DFT results

CaO in P4₂/mnm by PBEsol → atomic volume 18 Å3/atom [experiment: CaO (Fm-3m): volume 13.94 Å³/atom (298 K, diffraction)]
Ni₂AuGa in Cmmm by PBEsol → DOS within ~0.2 eV of EF 0.565 states/eV per atom, avg. Fermi velocity vF 4.004 10⁵ m/s, G_VRH 53.26 GPa, E_VRH 145.9 GPa, intraband plasma frequency ωp (isotropic average) 4.896 eV, orientationally averaged ρλ figure of merit 9.738 10⁻¹⁶ Ω m²
HfMoP in P-62m, on the lattice of HfTiP by HSE12 → DOS within ~0.2 eV of EF 0.258 states/eV per atom
WGeSi in P6̄2m, constrained to the RuGeSi lattice by PBEsol → mean NN distance 2.502 Å, W-site bond length averaged over the 12 nearest neighbours 2.760 Å
Mg₂Li in C2/c by HSE06 → computed electronic band gap 0.0 eV
MgScGe₂ in P4/mmm by r2SCAN → ρλ figure of merit for c-axis transport 13.12 10⁻¹⁶ Ω m²
ordered Sc₂Hf₀.₅Zr₀.₅Co₃ in I4/mmm by r2SCAN (remark: without LO-TO splitting) → highest phonon wavenumber at q = 0 (without LO–TO splitting) 292 cm⁻¹
PdMn₇ in Fm3̄m by PBEsol → magnetization M 0.1 Bohr magnetons per atom
ordered Sn₀.₂₅Si₀.₇₅ in Cmcm by PBEsol → atomic volume 23 Å3/atom
RbAlBr₆ in P1 by HSE06 → minimum optical phonon frequency ω_min at the Γ point (imaginary modes negative) 13.00 cm⁻¹
ZrRuIrAl in F4̄3m by r2SCAN+rVV10 (remark: doubtful: the gap is so narrow that the bands may be inverted) → harmonic mean of the directional hole effective masses 0.111 m_0
ordered Ag₂AuTa₀.₅Nb₀.₅S₄ in P4̄m2, (001) in-plane biaxial strain of -3%, no out-of-plane cell relaxation by HSE06 → mean NN distance 2.396 Å, shortest S–X distance (X in the first shell) 2.329 Å, longest S–neighbour distance in the first coordination sphere 2.522 Å
AuCuCoSn in P3m1 by r2SCAN → atomic volume 17 Å3/atom
MgBeGe₂As₄ in I4̄ by HSE06 → computed electronic band gap 1.3 eV
NaAg₂BiCl₆ in R3 by DD-r2SCANH → computed electronic band gap 5.4 eV
Sr₃Ca₃GeO₈ in C2/m, under biaxial strain of +1.5% in the (001) plane by r2SCAN → ΔE vs. the undeformed cell 4.823 meV/atom, mean biaxial stress (tension positive) 3.230 GPa